Within TM, Co2Ag2Cu3 (space group R3m) (at a pressure of 9 GPa) is found to have a net moment of 0.5 μB per atom.

Within vdW-DF3-opt1, Cl (chlorine) (space group I4/mmm) is found to have a density of states within about 0.2 eV of the Fermi level of 0.421 states/eV per atom and a mean Fermi velocity of 11.79 10⁵ m/s.

Within DFT (r2SCAN), Ta2Nb2SiC2 (space group R3m) (under biaxial strain of -1.2% in the (0001) plane) (remark: doubtful) is found to have an energy relative to the unstrained cell of 4.433 meV/atom.

Within PBEsol+DMFT, YPd2Al (space group P63/mmc) (-1% biaxial strain in the (0001) plane) is found to have a largest lasting moment of a d shell in the paramagnet of 0.000 μB, a largest instantaneous moment of a d shell of 0.719 μB and a mass enhancement of the quasiparticles of 1.005.

SiGe4C3 (space group I-42m) was studied in DFT (PBEsol), where its volume equals 14 Å³ per atom.

Within PBEsol+DMFT, MnGeI4 (space group C2/m) is found to have a largest lasting moment of a d shell in the paramagnet of 4.877 μB and a largest instantaneous moment of a d shell of 4.889 μB.

HfTi2N3 (space group C2/m) (-1% biaxial strain in the (010) plane) was studied in DFT (r2SCAN), where its lattice constant a equals 9.617 Å, its lattice constant b equals 4.366 Å, its lattice constant c equals 6.098 Å, its density equals 8.634 g/cm³, its mean distance to the nearest neighbour equals 2.101 Å and its shortest distance from Ti to its first shell of neighbours equals 2.056 Å.

Within TASK, MgZn3Po4 (space group P-43m) is found to have a computed band gap of 1.2 eV.

Cu4PtAl5 (space group P4/mmm) was studied in AM05, where its volume equals 13 Å³ per atom.

Within hybrid DFT (HSE06), Cs2AuRhF6 (space group Fm-3m) is found to have a computed smallest direct gap of 2.885 eV and a median energy of the optical transitions of 12.28 eV.

TaWCo6 (space group Pmm2) was studied in PET-OMat-S (machine-learned potential) (remark: without LO-TO splitting), where its top optical phonon equals 270 cm⁻¹.

Mg4PdRh (space group Cmmm) was studied in PET-OMat-S (machine-learned potential), where its volume equals 18 Å³ per atom.

KTcBr6 (space group R-3) was studied in PET-OMat-S (machine-learned potential), where its elastic constant C11 equals 11.19 GPa, its elastic constant C12 equals 5.95 GPa, its elastic constant C13 equals 5.81 GPa, its elastic constant C33 equals 13.02 GPa and its elastic constant C44 equals 2.32 GPa.

high-temperature barium metasilicate (under biaxial strain of -3.6% in the (100) plane) was studied in DFT (PBEsol), where its volume equals 15 Å³ per atom.

Within DFT (r2SCAN), Co2N (dicobalt nitride) (space group Pbcn) is found to have a density of states within about 0.4 eV of the Fermi level of 0.956 states/eV per atom and an energy relative to the Pnnm structure of 4.30 meV/atom.

Within DFT-LDA, Co4RhAl5 (space group P4/mmm) (remark: doubtful) is found to have a density of states within about 0.2 eV of the Fermi level of 0.461 states/eV per atom.

Within DFT-LDA, Co4Al3Ge (space group P4/mmm) (at 10 GPa) is found to have a net moment of 0.1 μB per atom.

Within DFT (r2SCAN), Mn6Fe3Co2Ni (space group Cm) (under biaxial strain of +1.5% in the (001) plane) is found to have a lattice constant a of 9.037 Å, a lattice constant b of 7.412 Å, a lattice constant c of 8.489 Å, a density of 9.032 g/cm³, a mean distance to the nearest neighbour of 2.386 Å and a shortest distance from Ni to its first shell of neighbours of 2.418 Å.

Within MACE-MPA-0 (machine-learned potential), Cr6RuPd (space group Pm-3) is found to have a lowest optical phonon at the zone centre (negative if imaginary) of 73.18 cm⁻¹.

Within DFT (PBEsol), Pt5Co2SiGe3 (space group P3m1) is found to have a density of states within about 0.4 eV of the Fermi level of 0.549 states/eV per atom.

Within DFT (PBEsol), Pb3CdSe4 (space group P4/mmm) (under biaxial strain of +2% in the (100) plane, other dimensions fixed) is found to have a computed band gap of 0.0 eV.

Within DFT-LDA, Pb3S2Te (space group P-3m1) (P3m1 order with 33% unlike pairs) (remark: doubtful: it includes the strain energy of another functional's geometry) is found to have an energy of formation of -0.5 eV per atom.

InAl5As4Bi2 (space group P3m1) was studied in DFT (PBEsol), where its energy of formation equals -0.2 eV per atom.

Within HSE06+D3, SnS2 (space group R-3m) (+1.2% uniaxial strain along [1-100]) is found to have a computed band gap of 2.1 eV. Measurements on unstrained SnS2 (P-3m1) find a band gap of 2.34 eV (indirect absorption edge at 5-300 K).

Within rev-vdW-DF2, SnGeSe2 (space group Pm) (-0.75% uniaxial strain along [010]) is found to have a hole mass (harmonic mean over directions) of 0.271 m_e, an energy relative to the unstrained cell of 0.275 meV/atom and a uniaxial stress, positive in tension of -0.359 GPa.

Cs5AuO2Te (space group P4/mmm) was studied in LAK (remark: doubtful), where its hole mass (harmonic mean over directions) equals 1.971 m_e.

Co2Sn3 (space group P6_3/mmc) was studied in DFT (r2SCAN), where its lattice constant a equals 4.090 Å, its lattice constant c equals 12.65 Å, its density equals 8.588 g/cm³, its mean distance to the nearest neighbour equals 2.554 Å and its shortest distance from Sn to another atom equals 2.579 Å.

Within DFT (r2SCAN), Ta8AlP3 (space group P422) is found to have a density of states within about 0.4 eV of the Fermi level of 0.568 states/eV per atom.

VCu3 (space group P6_3/mmc) was studied in revTPSS, where its density of states within about 0.2 eV of the Fermi level equals 0.913 states/eV per atom and its largest spin moment on one atom equals 1.809 μB.

NbGaF3 (space group Pm-3m) was studied in PET-MAD-S 1.6 (machine-learned potential), where its lowest optical phonon at the zone centre (negative if imaginary) equals -57.28 cm⁻¹.

Al4GaN4As (space group I-4m2) was studied in vdW-DF-cx (remark: doubtful: it includes the strain energy of another functional's geometry), where its energy of formation equals -1.1 eV per atom.

Within mBEEF, VCo3 (space group I4/mmm) (remark: doubtful) is found to have a net moment of 0.7 μB per atom.